Compound	Space group	Case	Method	Remark	Result	expt.
TaAgF<sub>6</sub>	R-3, no. 148	-	r²SCAN+rVV10	-	bulk elastic modulus 20 GPa	-
YNa<sub>3</sub>Br<sub>6</sub>	P2<sub>1</sub>/c, no. 14	-	r²SCAN+rVV10	-	atomic volume 28.6 Å3/atom	-
NiMn<sub>2</sub>	I4/mmm, no. 139	double counting: fixed, bands: r2scan, kelvin: 600	r²SCAN+DMFT at 600 K with a fixed double counting, paramagnetic	-	charge gap of the paramagnetic DMFT solution 0.0 eV; maximum single-axis long-lived local moment of the paramagnetic phase from DMFT 3.34 μ_B; largest instantaneous local magnetic moment along one axis from DMFT 3.55 μ_B	-
BiRbS<sub>2</sub>	R-3m, no. 166	-	HSE06	-	calculated minimum direct energy gap 2.46 eV; calculated energy gap including spin-orbit interaction 1.49 eV	band gap 1.36 eV (300 K, thermal gap)
(211) Ni<sub>4</sub>Cu<sub>3</sub>BiO<sub>12</sub> surface	Im-3, no. 204	-	r²SCAN	-	surface energy per unit area 1.35 J m⁻²	-
In<sub>2</sub>GeTe	I-42d, no. 122	-	a learned potential, quasi-harmonic to first order, on a structure that the potential relaxed and DFT didn't	-	mean linear thermal expansivity at room temperature calculated with a machine-learned force field (MLFF) 6.5 10⁻⁶/K; MLIP-predicted mean CLTE, 300 K to 1000 K 6.9 10⁻⁶/K; mean Grüneisen constant at room temperature using a machine-learned force field 0.72; MLIP-predicted isochoric thermal pressure coefficient at room temperature 0.90 MPa/K; lattice thermal expansion coefficient (1/a)(da/dT) at room temperature with an ML potential 7.0 10⁻⁶/K; linear thermal expansion coefficient along the b axis at room temperature from a machine-learned potential 7.0 10⁻⁶/K	-
Y3GaN2	P63/mmc	-	r²SCAN	-	bulk elastic modulus 113 GPa	-
VP<sub>4</sub>	C2/c, no. 15	-	r²SCAN	-	elastic shear modulus 62 GPa; elastic modulus 148 GPa	-
Ca<sub>4</sub>K<sub>2</sub>Si<sub>8</sub>O<sub>21</sub>	P-1, no. 2	-	diffusion Monte Carlo on cohesion (with LDA's fixed nodes, against r²SCAN)	-	cohesive energy correction ΔE<sub>coh</sub> from diffusion quantum Monte Carlo 0.00 eV/atom	-
C15 LaOs2	Fd-3m	-	revTPSS	-	mass per unit volume 15.31 g/cc; electronic density of states at the Fermi level N(E<sub>F</sub>) 1.13 per eV per atom	-
SrMg2Ga2N4	Cm	-	AFQMC on cohesion (against r²SCAN)	-	cohesive energy correction ΔE<sub>coh</sub> from AFQMC 0.00 eV/atom	-
(11-20) InCd<sub>3</sub>Y<sub>4</sub> surface	R-3m, no. 166	-	r²SCAN	-	work function Φ 3.71 eV	-
GaCo<sub>3</sub>Fe<sub>2</sub>	P-3m1, no. 164	-	r²SCAN	-	maximum local moment m<sub>max</sub> 3.04 μ_B; net magnetization 1.70 T; modulus of the electron spin polarization P(E<sub>F</sub>) 68 %; energetic preference for ferromagnetism over the lowest-lying alternative ordering 108 meV per magnetic atom	-
Fe6CoGe	R3m	double counting: fixed, bands: pbesol, kelvin: 600	PBEsol+DMFT at 600 K with a fixed double counting, paramagnetic	-	charge gap of the paramagnetic DMFT solution 0.0 eV; maximum single-axis long-lived local moment of the paramagnetic phase from DMFT 2.37 μ_B; largest instantaneous local magnetic moment along one axis from DMFT 2.64 μ_B	-
In<sub>2</sub>NiCa	Cmcm, no. 63	-	r²SCAN	-	magnetic moment per atom 0.00 μB per atom	-
InLiSe<sub>2</sub>	R-3m, no. 166	-	GW (G₀W₀@r²SCAN)	-	calculated energy gap 1.99 eV	InLiSe2 (Pna21): band gap 2.86 eV
Ta4NbRe3	Pmmm	(112) surface	r²SCAN	-	surface energy per unit area 3.16 J m⁻²	-
Ca<sub>3</sub>PI<sub>3</sub>	I4<sub>1</sub>32, no. 214	-	diffusion Monte Carlo on cohesion (with LDA's fixed nodes, against r²SCAN)	-	cohesive energy correction ΔE<sub>coh</sub> from diffusion quantum Monte Carlo -0.05 eV/atom	-
InTi<sub>6</sub>Sb	Pm-3, no. 200	-	r²SCAN	-	atomic volume 18.2 Å3/atom	-
Zn<sub>2</sub>SrP<sub>2</sub>	P-3m1, no. 164	-	AFQMC on cohesion (with the RPA's size correction)	-	auxiliary-field QMC cohesive energy E<sub>coh</sub> 3.11 eV/atom; correlation fraction of the cohesive energy (E<sub>coh</sub>^corr/E<sub>coh</sub>) 47 %	-
Ca2GaGeN	P21/m	-	r²SCAN	-	bulk elastic modulus 61 GPa	-
Pb<sub>4</sub>Pd<sub>3</sub>Y<sub>4</sub>	R3, no. 146	-	r²SCAN	-	atomic volume 26.5 Å3/atom	-
MnGa4	Im-3m	(110) surface	r²SCAN	-	surface energy per unit area 1.31 J m⁻²	-
BiPdSc	P6<sub>3</sub>/mmc, no. 194	-	r²SCAN	the magnetic order is undecided	maximum local moment m<sub>max</sub> 0.35 μ_B; net magnetization 0.10 T; modulus of the electron spin polarization P(E<sub>F</sub>) 6 %; energetic preference for ferromagnetism over the lowest-lying alternative ordering 2.3 meV per magnetic atom	-
SnMnF<sub>4</sub>	P-1, no. 2	-	r²SCAN+U	-	calculated energy gap 3.41 eV	-
CsAsF<sub>6</sub>	R-3, no. 148	-	r²SCAN	-	enthalpy of formation -2.67 eV/atom	-
As4S3	Pnma	(101) surface	r²SCAN+rVV10	-	surface energy per unit area 0.16 J m⁻²	-
AlTl<sub>3</sub>F<sub>6</sub>	R-3, no. 148	-	r²SCAN	-	enthalpy of formation -2.73 eV/atom	-
MgV8O20	Pm	-	PBEsol+DMFT at 600 K	-	fraction of states at the poorer edge of the gap from a single magnetic species in dynamical mean-field theory 17 %	-
chalcopyrite ZnSiP<sub>2</sub>	I-42d, no. 122	-	derived from G₀W₀@HSE06	-	G0W0 correction to the HSE06 band gap 0.35 eV	-
Sn<sub>2</sub>Rh<sub>3</sub>Ba	P6/mmm, no. 191	-	r²SCAN	-	bulk elastic modulus 114 GPa	-
(100) Bi<sub>2</sub>AuNa<sub>2</sub> surface	C2/m, no. 12	-	r²SCAN	-	surface energy per unit area 0.31 J m⁻²	-